First-principles data

Sc3Ga2AlN6 [#156], +1.5% biaxial strain in the (0001) plane by PBE => energy relative to the unstrained cell 4.095 meV/atom, mean in-plane stress, positive in tension 3.376 GPa
Li2VNiS4 [C2/m] by SevenNet-0 (machine-learned potential) => volume 15.3 Å³/atom
B2 TiCu [#221] by LAK => density of states within about 0.2 eV of the Fermi level 1.925 states/eV per atom, mean Fermi velocity 1.981 10⁵ m/s
ZrV2SSe5 [#156], -2.4% biaxial strain in the (0001) plane by r2SCAN => magnetic moment 0.23 μB/atom
NiAl [#187], on the lattice of AgAl by PBE => magnetic moment 0.00 μB/atom
NbMo [#221] by MACE-MPA-0 (machine-learned potential) => bulk modulus 254 GPa
Li2SrNb2O7 [#139], +2% biaxial strain in the (001) plane, other dimensions held by PBEsol => calculated band gap 1.55 eV
chalcopyrite ZnGeP2 by AM05 => electron effective mass 0.35 m_e
Cs4ZnHgCl8 [#6] by HSE06@PBE => calculated smallest direct gap 4.463 eV
Fe2PtPd [#123] by PBEsol => magnetic moment 1.62 μB/atom
Cd2SnGeO6 [#146], +1% biaxial strain in the (0001) plane, other dimensions held by HSE06@PBE => calculated band gap 1.89 eV
ordered Zr0.75Ti0.25S2 [#38] by HSEsol => calculated smallest direct gap 1.284 eV
YTe [#225], on the lattice of LaTe by LDA => density of states within about 0.2 eV of the Fermi level 0.660 states/eV per atom, mean Fermi velocity 7.099 10⁵ m/s
SiGe [Pmma], +3.6% shear strain between [010] and [100] by PBE (remark: without LO-TO splitting) => highest zone-center phonon 467 cm-1 [measured: Si0.5Ge0.5 (diamond-type random alloy, Fd-3m): highest zone-centre phonon 490 cm⁻¹ (film, 300 K, Raman scattering)]
rock-salt GaP by GFN1-xTB (tight binding) => bulk modulus 81 GPa [measured: GaP (zincblende, F-43m): bulk modulus 88.7 GPa]
As2Te3, 2D slab by PBE => mean distance to the nearest neighbour 2.732 Å, height between the outermost atoms 6.084 Å, lattice constant a 4.046 Å, lattice constant b 10.26 Å, mean distance from the Te site to its first shell of neighbours 2.798 Å
CoFe [#221] by LDA (remark: doubtful) => density of states within about 0.2 eV of the Fermi level 3.289 states/eV per atom, mean Fermi velocity 1.650 10⁵ m/s
SnTe [P63/mmc], started as NiAs type by MS2 => calculated band gap 0.00 eV [measured: SnTe (rock salt, Fm-3m): band gap 0.18 eV]
low cristobalite (SiO2) by PBE (remark: doubtful: it includes the strain energy of another functional's geometry) => energy relative to the I-4m2 structure -26.15 meV/atom
AgTiAl2 [#187] by PET-OMat-S (machine-learned potential) => elastic constant C44 69.90 GPa, Poisson's ratio (Hill average) 0.281, longitudinal speed of sound in a polycrystal 5.891 km/s, transverse speed of sound in a polycrystal 3.248 km/s, elastic Debye temperature 422.1 K
corundum-type In2O3 by LDA => volume 12.6 Å³/atom [measured: volume 12.61 Å³/atom (diffraction)]
Cu2GaAlO4 [#164] by LDA (remark: doubtful) => hole mass (harmonic mean over directions) 4.174 m_e
NbP [I41md], -3% uniaxial strain along [110], other dimensions held by PET-OMAD-S (machine-learned potential) => energy relative to the unstrained cell 18.59 meV/atom, uniaxial stress, positive in tension -13.22 GPa
HfC [P-6m2] by PBE => volume 13.1 Å³/atom
NaFeF3 [#63], spins alternating (110) planes by PBE0 => largest spin moment on one atom 3.503 μB [measured: NaFeF3 (Pnma): ordered moment 4.246 μB (for Fe, 2 K, neutron powder diffraction)]
WNb2 [#164], -0.5% biaxial strain in the (0001) plane by LDA => density of states within about 0.2 eV of the Fermi level 0.928 states/eV per atom
Ge5Si7 [#8] by r2SCAN => calculated band gap 0.70 eV
ordered Ga1.5Al0.5O3 [#8], +1.5% uniaxial strain along [001] by GLLB-SC => calculated band gap 4.68 eV [measured: Ga1.5Al0.5O3 (alloy, monoclinic beta, C2/m): band gap 5.15 eV (film, XPS energy loss onset)]
IrFeCoSi [#216] by revPBE => density of states within about 0.2 eV of the Fermi level 1.039 states/eV per atom, mean Fermi velocity 2.479 10⁵ m/s, spin polarisation near the Fermi level -61.34 %, largest spin moment on one atom 2.812 μB
NiFe2 [#164] by PBEsol => density 8.592 g/cm³, mean distance to the nearest neighbour 2.481 Å, lattice constant a 2.482 Å, lattice constant c 6.174 Å, mean distance from the Fe site to its 3 nearest neighbours 2.481 Å
Al2B2N3Sb [#156], at 15 GPa by PET-OMAD-S (machine-learned potential) => volume 10.3 Å³/atom
cuprite Cu2O by MACE-MPA-0 (machine-learned potential) => lowest optical phonon at the zone centre (negative if imaginary) 56.96 cm⁻¹